Calculated properties

When CsSnSbTe3 in P21/m is calculated with HSE06, the calculated minimum direct energy gap is 1.15 eV and the calculated fundamental gap including spin–orbit effects is 0.90 eV.

When Bi₆WO₁₂ in R3̄, rhombohedral is calculated with HSE06, the calculated minimum direct energy gap is 3.61 eV.

We ran HSE06 on Mg₃ZnSe₄ in Pmn2₁, orthorhombic and found that its calculated minimum direct energy gap is 3.39 eV.

When AsSe₂ in C2, monoclinic is calculated with HSE06, the calculated minimum direct energy gap is 1.28 eV and the calculated fundamental gap including spin–orbit effects is 1.22 eV.

We ran HSE06 on TlGeF₅ in C2/c, monoclinic and found that its calculated minimum direct energy gap is 5.65 eV and its calculated fundamental gap including spin–orbit effects is 5.53 eV.

When BaSn₃O₄ in P6̄2c, hexagonal is calculated with HSE06, the calculated minimum direct energy gap is 2.58 eV, the calculated fundamental gap including spin–orbit effects is 2.57 eV, the density is 5.92 g/cm^3 and the formation energy with respect to competing phases is 34 meV per atom.

When PN₅S₃F₂ in R3m, rhombohedral is calculated with HSE06, the calculated minimum direct energy gap is 3.77 eV.

When K₃TcN₃ in P2₁/c, monoclinic is calculated with HSE06, the calculated minimum direct energy gap is 2.43 eV.

When MgZn3Te4 in I-42m is calculated with HSEsol, the calculated minimum direct energy gap is 2.38 eV, the calculated fundamental gap including spin–orbit effects is 2.07 eV, the density is 5.20 g/cm^3 and the formation energy with respect to competing phases is 12 meV per atom. Measurements on MgZn3Te4 (alloy, F-43m) find a band gap of 2.4 eV (UV-vis-NIR transmittance).

When SrIn2P2 in P63/mmc is calculated with HSE06, the calculated minimum direct energy gap is 1.02 eV.

When glaserite-type Rb₃NaRu₂O₈ is calculated with r2SCANh, the calculated minimum direct energy gap is 2.33 eV, the density is 4.04 g/cm^3 and the formation energy with respect to competing phases is 1 meV per atom.

When ZnInAlS₄ in I4̄, tetragonal is calculated with r2SCAN+rVV10, the calculated minimum direct energy gap is 2.70 eV.

When CrVO4-type InVO₄ is calculated with HSE06, the calculated minimum direct energy gap is 4.83 eV, the density is 4.67 g/cm^3 and the formation energy with respect to competing phases is -27 meV per atom. As measured, InVO4 (phase not stated) has a density of 4.61 g/cm³ (crystalline phase).

When KMgSb in P63/mmc is calculated with HSE06, the calculated minimum direct energy gap is 1.71 eV.

When Ga3VO7 in R3m is calculated with HSE06, the calculated minimum direct energy gap is 5.17 eV, the density is 4.72 g/cm^3 and the formation energy with respect to competing phases is 11 meV per atom.

We ran r2SCAN+U on olivine-type CaMnGeO₄ and found that its calculated minimum direct energy gap is 2.46 eV and its calculated fundamental gap including spin–orbit effects is 2.45 eV.

We ran HSE06 on Ca2BeSi2O7 in P-421m and found that its calculated minimum direct energy gap is 7.16 eV.

We ran HSE06 on Ti₃GeO₈ in Immm, orthorhombic and found that its calculated minimum direct energy gap is 3.13 eV, its density is 4.74 g/cm^3 and its formation energy with respect to competing phases is 45 meV per atom.

When SnGe₃O₈ in P3₂21, trigonal is calculated with HSE06, the calculated minimum direct energy gap is 4.68 eV.

When RhAs₂ in P2₁/c, monoclinic is calculated with HSE06, the calculated minimum direct energy gap is 0.75 eV and the calculated fundamental gap including spin–orbit effects is 0.69 eV. As measured, it has an optical gap of 1.15 eV (powder, 298 K, diffuse reflectance).

We ran HSE06 on SrSm₂Mo₄O₁₆ in C2/c, monoclinic (remark: 4f levels left out) and found that its calculated minimum direct energy gap is 4.92 eV and its calculated fundamental gap including spin–orbit effects is 4.92 eV.

When ZrO₂ in Pca2₁, orthorhombic is calculated with HSE06, the calculated minimum direct energy gap is 5.64 eV and the calculated fundamental gap including spin–orbit effects is 5.49 eV. Experimentally, ZrO2 (monoclinic, P21/c) has a smallest direct gap of 5.3 eV (electron energy loss spectroscopy). Experimentally, ZrO2 (phase not stated) has a band gap of 5.6 eV.

When CaTi4N6 in Cmcm is calculated with HSE06, the calculated minimum direct energy gap is 1.46 eV.

We ran HSE06 on Sr5Ge2N6 in C2/c and found that its calculated minimum direct energy gap is 2.68 eV and its calculated fundamental gap including spin–orbit effects is 2.56 eV.